First-principles data

Experimentally, MoSe1.5Te0.5 (alloy, P63/mmc) has an optical gap of 1.42 eV (1 layer, photoluminescence peak). Within LDA, ordered MoSe₁.₅Te₀.₅ (space group No. 156) (under biaxial strain of +0.75% in the (0001) plane) is found to have a calculated smallest direct gap of 1.063 eV.
GeSc₂Se₂Te₂ (space group No. 119) was studied in PBE, where its calculated smallest direct gap equals 0.506 eV.
Within PBEsol, SnGe2SiO8 (space group P3) is found to have a calculated smallest direct gap of 3.014 eV.
In the lab, ZnO (P63mc) at ambient pressure shows a band gap of 3.4 eV. Within HSE06@PBE, ZnO (zinc oxide) (space group No. 136) (P = 6 GPa) is found to have a calculated smallest direct gap of 2.711 eV.
BaSrZr₂O₆ (space group No. 123) (P = 2 GPa) was studied in PBE0@PBE, where its calculated smallest direct gap equals 6.113 eV.
As measured, LiNbO3 (R3c) has a smallest direct gap of 3.8 eV (single crystal, optical absorption). Within HSE06@PBE, LiNbO3 (space group Pna21) is found to have a calculated smallest direct gap of 5.158 eV.
tetragonal lead titanate (space group No. 99) was studied in revPBE, where its calculated smallest direct gap equals 2.945 eV.
In the lab, AgInS2 (I-42d) shows a band gap of 1.9 eV (chalcopyrite, direct, at unspecified low temperature, electroreflectance). Within HSE06, chalcopyrite AgInS2 (space group I-42d) is found to have a calculated smallest direct gap of 0.968 eV.
Na₃TaNb₂O₉ (space group No. 8) was studied in HSE06@PBE, where its calculated smallest direct gap equals 4.375 eV.
Measurements on unstrained SnS (orthorhombic layered, Pnma) find a smallest direct gap of 1.33 eV (single crystal, 300 K, spectroscopic ellipsometry). SnS (tin monosulfide) (space group No. 62) (under biaxial strain of -0.8% in the (010) plane) was studied in HSE06 (remark: doubtful: the k-points may have missed a band edge, or a crossing of bands), where its calculated smallest direct gap equals 1.332 eV.
Within HSE06, SnPbO₂ (space group No. 99) (under biaxial strain of -3% in the (001) plane) is found to have a calculated smallest direct gap of 2.442 eV.
Within SCAN, IrVO₃ (space group No. 161) (remark: not the ground state) is found to have a calculated smallest direct gap of 1.132 eV.